We ran PBEsol on tetragonal Lu2PtAg (#123) and found that its θ_D from elastic constants is 204.4 K.
When GeSiCSn (P3m1) (at 10 GPa) is calculated with MACE-MPA-0 (machine-learned potential), the cell volume per atom is 17.3 Å³/atom.
Experimentally, La2O3 (P-3m1) has a static permittivity of 30 (hexagonal). When hexagonal lanthanum sesquioxide (#164) is calculated with PBEsol+D3(BJ), the total (electronic + ionic) dielectric constant is 23.7.
We ran HSE06 on Hf2ZrRu3Fe3Si3 (Imm2) and found that its cell volume per atom is 13.7 Å³/atom.
When orthorhombic PbMg2S2Se (#36) is calculated with PET-MAD-S 1.6 (machine-learned potential), the cell volume per atom is 27.0 Å³/atom.
When trigonal BaCdO2 (#152) (lattice fixed to that of BaZnO2) is calculated with r2SCAN, the calculated electronic band gap is 2.40 eV.
We ran rev-vdW-DF2 on triclinic HfTa4Mo (#2) and found that its electronic DOS in a window of about ±0.4 eV centered on the Fermi energy is 1.185 states/eV per atom.
We ran LDA on AuAlSe2 (P42/m) and found that its single-crystal elastic constant C13 is 9.93 GPa, its single-crystal elastic constant C33 is 63.25 GPa, its single-crystal elastic constant C44 is 4.54 GPa, its VRH Poisson's ratio is 0.334, its polycrystalline longitudinal sound velocity is 2.251 km/s and its polycrystalline transverse sound velocity is 1.123 km/s.
When layered LiMoO2 (R-3m) is calculated with PBEsol (remark: without LO-TO splitting), the highest Γ-point phonon frequency is 652 cm-1.
We ran r2SCAN+rVV10 on triclinic TlTeH (#2) (under biaxial strain of -0.8% in the (100) plane) and found that its calculated lowest direct band-gap energy E_dir is 0.818 eV.
We ran PBEsol on rhombohedral Li3Ba2SrP3 (#155) and found that its bulk modulus B is 42 GPa.
When tetragonal AgHg2AlS4 (#121) is calculated with PBEsol (remark: doubtful: two programs disagree under PBEsol), the κ_l,avg (300 K) is 0.787 W/(m·K), the lattice thermal conductivity perpendicular to the c axis at room temperature is 0.862 W/(m·K), the phonon thermal conductivity along the c-axis at room temperature is 0.637 W/(m·K) and the average κ_L at room temperature (isotopically pure) is 0.788 W/(m·K).
When tetragonal CdNbNi2 (#123) is calculated with vdW-DF-C09, the electronic DOS in a window of about ±0.2 eV centered on the Fermi energy is 0.700 states/eV per atom.
When orthorhombic Ga3AlP3N (#38) is calculated with GFN1-xTB (tight binding), the θ_D from elastic constants is 389.2 K.
When cubic HfPdPb (#216) is calculated with PBEsol, the calculated lowest direct band-gap energy E_dir is 1.258 eV.
We ran PET-OMat-S+D3(BJ) (machine-learned potential) on rhombohedral ordered In0.25Ga0.75Te0.5Se0.5 (#160) (under biaxial strain of +1% in the (0001) plane) and found that its lowest optical phonon frequency at Γ (imaginary shown as negative) is 21.11 cm-1.
We ran DD-RSH-CAM on rhombohedral NaLi2Ag3C6 (#155) and found that its calculated electronic band gap is 4.09 eV.
We ran LDA on orthorhombic Mo3Cr (#71) (under biaxial strain of -1% in the (001) plane) and found that its calculated electronic band gap is 0.00 eV.
When BaSrLa2Au8 (Immm) is calculated with vdW-DF, the electronic DOS in a window of about ±0.4 eV centered on the Fermi energy is 0.574 states/eV per atom.
In the lab, TeO3 (R-3c) shows a volume of 11.27 Å³/atom (diffraction). When β-tellurium(VI) oxide is calculated with LDA, the cell volume per atom is 11.1 Å³/atom.
When rhombohedral CsRb2Au3Bi2 (#166) is calculated with r2SCAN, the ρ_calc is 7.673 g/cm³, the mean NN distance is 3.122 Å, the cell parameter a is 6.630 Å, the cell length c is 22.39 Å and the average of the 3 shortest interatomic distances from the Bi site is 2.753 Å.
We ran MACE-MPA-0 (machine-learned potential) on rhombohedral Sr2PdZn (#160) and found that its G_VRH is 10.26 GPa, its Young's modulus E in the Hill approximation is 26.76 GPa, its single-crystal elastic constant C11 is 48.56 GPa, its single-crystal elastic constant C12 is 25.25 GPa, its single-crystal elastic constant C13 is 10.38 GPa and its single-crystal elastic constant C33 is 28.90 GPa.
When tetragonal Sc3LiAl2 (#123) is calculated with r2SCAN+SOC, the cell volume per atom is 20.0 Å³/atom.
When θ-tantalum(III) nitride (under biaxial strain of +1.5% in the (10-10) plane) is calculated with PBEsol, the electronic DOS in a window of about ±0.2 eV centered on the Fermi energy is 0.032 states/eV per atom, the strain energy E_s is 11.74 meV atom⁻¹ and the average in-plane normal stress (+ tensile, − compressive) is 11.64 GPa.
When tetragonal LaYAgAl (#99) is calculated with PBEsol, the ΔH_f is -0.35 eV/atom.
When orthorhombic MgHg2Se2Te (#44) is calculated with r2SCAN+rVV10, the average electron effective mass is 0.05 m_0.
We ran r2SCAN on ZnCd3SSe2Te (Cm) (+3% uniaxial strain along [010], other dimensions held) and found that its lowest optical phonon frequency at Γ (imaginary shown as negative) is 35.00 cm-1.
When trigonal TiSn2S3Se3 (#156) is calculated with vdW-DF-cx (remark: doubtful: the gap is so narrow that the bands may be inverted), the hole conductivity effective mass (directional harmonic mean) is 0.153 m_0.
When hexagonal ordered Sn0.5Ge0.5N (#194) is calculated with PBEsol, the cell volume per atom is 13.6 Å³/atom.
We ran PBEsol on tetragonal Cs4Sr4P2BiAs (#107) and found that its bulk modulus B is 18 GPa.
When trigonal YTi2N3 (#164) is calculated with PBEsol, the bulk modulus B is 246 GPa.
We ran rVV10 on triclinic SbAsO2F2 (#1) and found that its highest Gamma-point phonon wavenumber of the calculated cell is 691.8 cm-1 and its excess enthalpy over a mechanical mixture of P21 AsOF and P21 SbOF is -1.642 meV atom⁻¹.